Computed values

WMoS₂Se₂ (space group Pm) by PBE+D3(BJ) => volume 18.6 Å³ per atom
In₄BP₅ (space group Cm), -1% equibiaxial strain in (001) by PBE => volume 22.6 Å³ per atom
Cd₂HgTe₃ (space group I4̄m2) by r2SCAN+rVV10 => volume 34.8 Å³ per atom
Sb₂SSeI₂ (space group Pmn2₁), [010] axis strained uniaxially by -1.2% by PBE+D3(BJ) => volume 29.6 Å³ per atom
CsSrCl3 (space group Cm), -1.5% uniaxial strain along [100] by PBEsol => volume 35.5 Å³ per atom
Al₂NP (space group P3m1), at a pressure of 5 GPa by PET-OMAD-S+D3(BJ) (machine-learned potential) => volume 14.0 Å³ per atom
θ-tantalum nitride, at a pressure of 12 GPa by LDA => volume 10.1 Å³ per atom [experimental value: TaN (P-6m2) at ambient pressure: volume 10.78 Å³/atom (diffraction)]
β-LiPb (space group Pm-3m) by PBEsol => volume 21.6 Å³ per atom [experimental value: volume 21.84 Å³/atom (diffraction)]